Crystal & Space group & System & Functional & Remark & Result & observed \\
\hline
NbSi4Y & I4/mmm, tetragonal & - & MACE-MPA-0 (machine-learned potential) & - & lowest zone-centre optic mode frequency (negative when imaginary) -77.09 cm⁻¹ & - \\
BaGe3O9Sn & P-6c2, hexagonal & +1.2% biaxial strain in the (10-10) plane & DFT (PBEsol) & - & lattice parameter c 10.45 Å; ρ 4.727 g cm⁻³; mean NN distance 1.847 Å; shortest Ba–neighbor distance in the first coordination shell 2.778 Å; d_max from Ba to its first coordination shell 2.812 Å; strain perpendicular to the (10-10) plane -1.174 % & unstrained BaGe3O9Sn (P-6c2): a = 6.894, c = 10.233 Å (diffraction) \\
MoNbS4Se4W2 & P-6m2, hexagonal & - & GFN1-xTB (tight binding) & without LO-TO splitting & maximum zone-center phonon frequency (no LO-TO splitting) 397 cm⁻¹ & - \\
LuO3Sb & R-3, rhombohedral & - & DFT (PBEsol) & - & average volume per atom 14.5 Å³ per atom & - \\
NbW & Cmmm, orthorhombic & - & revPBE & - & DOS near E_F (about ±0.2 eV) 0.675 states/eV per atom & - \\
AlCo3SiY & P6/mmm, hexagonal & - & DFT (PBEsol) & - & DOS near E_F (about ±0.4 eV) 0.779 states/eV per atom & - \\
Mo5N7W2 & P-6m2, hexagonal & -1.5% biaxial strain in the (0001) plane & SevenNet-0 (machine-learned potential) & - & elastic strain energy 9.121 meV/atom; average in-plane normal stress (+ tensile, − compressive) -10.03 GPa & - \\
rock-salt InAs & Fm-3m & +1.6% biaxial strain in the (111) plane & DFT-LDA & - & average volume per atom 22.2 Å³ per atom & unstrained InAs (F-43m): volume 27.79 Å³/atom (diffraction) \\
wurtzite ZnO & P63mc & - & PBE0@PBE & - & calculated smallest direct gap 3.170 eV & band gap 3.3 eV (adamantine, 300 K) \\
AgAs2 & Pa-3, cubic & - & DFT (r2SCAN) & - & DOS near E_F (about ±0.4 eV) 0.449 states/eV per atom & - \\
Se3SiZn & Cm, monoclinic & at 1.5 GPa & optB88-vdW & doubtful & CBM effective mass 1.01 m₀ & - \\
VTaSiGe & Pmmm & - & PET-OMAD-S (machine-learned potential) & - & lowest zone-centre optic mode frequency (negative when imaginary) -107.5 cm⁻¹ & - \\
Si2C3 & R3m & - & SCAN & doubtful: it includes the strain energy of another functional's geometry & ΔE_f 0.53 eV atom⁻¹ & - \\
LiBiGe2O6 & P4/mmm & at 9 GPa & DFT (r2SCAN) & without LO-TO splitting & maximum zone-center phonon frequency (no LO-TO splitting) 952 cm⁻¹ & - \\
ordered CdS0.75Se0.25 & Cm, monoclinic & -4.5% biaxial strain in the (001) plane & DFT (PBE) & - & average in-plane normal stress (+ tensile, − compressive) -3.219 GPa & - \\
Al4As2PSb & Pm, monoclinic & - & PET-MAD-S 1.6 (machine-learned potential) & - & ΔE_f -0.51 eV atom⁻¹ & - \\